* SnSi3 (R3m), Al replacing Sn, 1 in 7: GGA-PBEsol substitutional energy 0.14 eV
* NiAl (R-3m), (11-20) surface, 8.1 Å film: GGA-PBEsol average DOS within approximately ±0.2 eV of the Fermi level 0.601 states/eV per atom
* In2AlSb3 (P3m1), neutral Al vacancy defect, 24-atom cell: DFT-LDA mean radial displacement of the defect's first coordination shell (positive outward) -0.341 Å, largest displacement of a host atom 0.812 Å
* zincblende GaN (F-43m), (110) facet, 7.9 Å film: PBEsol+D3 (remark: doubtful: it includes the strain energy of another functional's geometry) specific surface energy 2.29 J m⁻²
* Ta3NbC4 (Pm-3m), Hf replacing Nb, 1 in 4: GGA-PBE average DOS within approximately ±0.4 eV of the Fermi level 0.330 states/eV per atom
* ZrNCl (R-3m), sheet, 1 layer: DFT-LDA ionization potential 6.95 eV
* Ga2NAs (P3m1), neutral As interstitial, 32-atom cell, from the pure elements: r²SCAN (remark: doubtful: it includes the strain energy of another functional's geometry) defect formation enthalpy ΔH_f 2.82 eV
* SrCu2As2 (I4/mmm), neutral antisite As on the Cu sublattice, 25-atom cell, from the pure elements: DFT-LDA (remark: doubtful: it includes the strain energy of another functional's geometry) defect formation enthalpy ΔH_f 1.39 eV
* Sb4SeTe5 (C2/m), (010) facet, 4.2 Å film: GGA-PBEsol specific surface energy 0.27 J m⁻²
* RuRhCo2 (P4/mmm), (110) facet, 5.6 Å film: GGA-PBE mean nearest-neighbor separation 2.534 Å, slab thickness between the outermost nuclei 3.792 Å, shortest nearest-neighbor distance 2.504 Å
* In2SbGa6Al3P12 (C2): GFN1-xTB (tight binding) V/N 22.8 Å³/atom
* ZrTiSi4 (Amm2), (010) facet, 5.4 Å film: RPBE work function φ 4.27 eV
* SnSiO4 (Cmmm), (010) facet, 13.0 Å film: r²SCAN+rVV10 calculated minimum direct band gap 1.918 eV
* CoAg (R-3m), (11-20) facet, 6.7 Å film: MACE-MPA-0 (machine-learned potential) specific surface energy 0.98 J m⁻²
* W2SSe3 (P3m1), Fe substituting for W (next to 6 Se), 25% Fe: rev-vdW-DF2 unit-cell parameter a 3.263 Å, lattice parameter c 12.72 Å, average nearest-neighbor distance at the 6-coordinate dopant site 2.395 Å, relative change in volume per atom -1.829 %
* cubic VFeSb, (110) facet, 8.1 Å film: GGA-PBEsol (remark: doubtful) mean nearest-neighbor separation 2.311 Å, slab thickness between the outermost nuclei 6.598 Å, shortest nearest-neighbor distance 2.164 Å
* corundum-type In2O3, Ga replacing In, 1 in 12: AM05 (remark: doubtful: it includes the strain energy of another functional's geometry) substitutional energy -0.42 eV
* wurtzite InP (P63mc), (11-20) surface, 8.4 Å film: HSE06@PBE calculated band gap E_g 2.04 eV; vs experimental value: InP (P63mc): band gap = 1.42 eV (nanostructure, 300 K, photoluminescence)
* alpha-Bi, (0001) facet, 3.9 Å film: PBE+D3(BJ) electron affinity 4.14 eV
* Ga4SeS3 (P3m1), As substituting for Se, under -2.4% of biaxial strain in the (0001) plane, 1 in 4: r²SCAN+D3(BJ) (remark: doubtful: the moment doesn't fit the electron count, so bands are partly filled on this k-mesh) net spin magnetisation per cell 0.556 Bohr magnetons, maximum local spin moment 0.130 Bohr magnetons
* NbAs2 (I4/mmm): DFT-LDA average DOS within approximately ±0.4 eV of the Fermi level 0.450 states/eV per atom
* NiSi2, (111) film, about 9 Å thick, with Mo for the outermost Si: GGA-PBE work function φ 4.00 eV
* GeSiO4 (P2_1/c), (001) facet, 9.4 Å film: GGA-PBEsol electron affinity 4.53 eV
* GeSi15 (Cm), In replacing Si (site 3 of 15), 1 in 45: PET-MAD-S 1.6 (machine-learned potential) substitutional energy 0.76 eV